a (110)-oriented Cr$_{3}$V surface (Cmcm) (9.3 Å thin film) was studied in r2SCAN, where its specific surface energy equals 3.57 J m-2.
Neutral interstitial Li in Ga$_{7}$P$_{4}$AsSb$_{2}$ (Cm) (supercell size: 28 atoms) was studied in r2SCAN, where its greatest distance moved by any host atom equals 0.112 Å.
a (11-20)-oriented GaSiO$_{3}$ surface (P-31m) (9.4 Å thin film) was studied in r2SCAN, where its CBM depth below vacuum equals 3.77 eV.
Within HSE06, Ge$_{2}$Si (Cmc2$_{1}$) is found to have an atomic volume of 21.8 Å³ per atom.
The (110) surface of Pb2SSe (I41/amd) (6.4 Å film) was studied in TASK, where its E$_{vac}$ − E$_{VBM}$ equals 4.06 eV.
Within PBEsol, RbK2H2F (I4/mmm) is found to have a formation enthalpy of -1.04 eV/atom.
Within PBEsol, the (010) surface of MnFeS3 (P21/m) (11.3 Å film) (remark: doubtful) is found to have a magnetic moment of 0.46 Bohr magnetons per atom.
Ba4Pd8As4Bi3Sb (Amm2) was studied in MS-PBEl, where its density of states N(E) averaged over approximately E$_{F}$ ± 0.4 eV equals 0.424 states/eV per atom.
a (100)-oriented HgLi$_{2}$SiSe$_{4}$ surface (I-42m) (11.4 Å thin film) was studied in HSE06, where its specific surface energy equals 0.40 J m-2.
Within r2SCAN, Zn$_{3}$AlMn$_{4}$ (I4/mmm) is found to have a magnetic moment of 1.64 Bohr magnetons per atom.
Within r2SCAN, SnIn$_{2}$Ag$_{7}$ (Cm) is found to have a density of states N(E) averaged over approximately E$_{F}$ ± 0.4 eV of 0.283 states/eV per atom.
A neutral missing Ga atom (site 3 of 6) in ordered GaAs$_{0.625}$Sb$_{0.375}$ (Pmm2) (32-atom supercell, referenced to the pure elements) was studied in SevenNet-0 (machine-learned potential), where its formation enthalpy equals 2.03 eV.
Within r2SCAN, a neutral N vacancy (site 1 of 5) in Sc3In3Ga2N8 (C2/m) (48-atom cell) is found to have an average outward relaxation of the first-neighbor shell around the defect of 0.042 Å and a greatest distance moved by any host atom of 0.203 Å.
Within HSE06, Hf incorporated on the W sublattice (site 2 of 7) in W$_{11}$NbTa$_{4}$ (P-4m2) (dopant: Hf, 9.09%) is found to have a density of states N(E) averaged over approximately E$_{F}$ ± 0.4 eV of 0.531 states/eV per atom.
The (110) surface of TiNi4 (I4/m) (4.0 Å film) was studied in HSE12s, where its work function Φ equals 4.41 eV.
Neutral Pd on the Cu site in Cu$_{2}$Pd$_{5}$Hf (C2/m) (supercell size: 32 atoms) was studied in optB88-vdW, where its density of states N(E) averaged over approximately E$_{F}$ ± 0.4 eV equals 0.316 states/eV per atom.
Within PBEsol, NiCoRu (I4mm) is found to have a formation enthalpy of 0.13 eV/atom.
Within r2SCAN, a neutral Mg vacancy in MgMoFe4 (F-43m) (24-atom cell) (remark: doubtful) is found to have a density of states N(E) averaged over approximately E$_{F}$ ± 0.4 eV of 0.652 states/eV per atom, a spin polarization ratio near the Fermi energy of 8.17 %, a net spin magnetization integrated over the cell of 29.98 μB and a largest single-site spin moment (m$_{max}$) of 2.531 μB.
Within LDA, the (10-10) surface of Mg6In2Ga (P-62m) (20.8 Å film) (remark: doubtful: it includes the strain energy of another functional's geometry) is found to have a specific surface energy of 0.72 J m-2.
A neutral Rh-on-Ga antisite (site 1 of 3) in HfRh4Ga3 (P4/mmm) (32-atom cell) was studied in r²SCAN+SOC, where its density of states N(E) averaged over approximately E$_{F}$ ± 0.4 eV equals 0.406 states/eV per atom.
Within HISS, the (100) surface of NaO3 (Imm2) (9.3 Å film) (remark: doubtful: the cells may differ in a second way, such as a distortion that only some of them made, so their differences needn't come from the stated change) is found to have a work function Φ of 5.98 eV.
S incorporated on the Se sublattice in Y$_{3}$Se$_{2}$ (P-3m1) (site fraction 1/14) was studied in r2SCAN, where its density of states N(E) averaged over approximately E$_{F}$ ± 0.4 eV equals 0.673 states/eV per atom.
Within PBEsol, Zn$_{2}$NBr (Pna2$_{1}$) is found to have a computed minimum direct band gap of 1.987 eV. Measurements on Zn2NBr (Pna21) find a band gap of 3.28 eV.
Within LDA, neutral Na on the Sc site in ScNaCs$_{2}$H$_{6}$ (Fm-3m) (40-atom supercell, referenced to the pure elements) (remark: doubtful: it includes the strain energy of another functional's geometry) is found to have a formation enthalpy of 5.26 eV.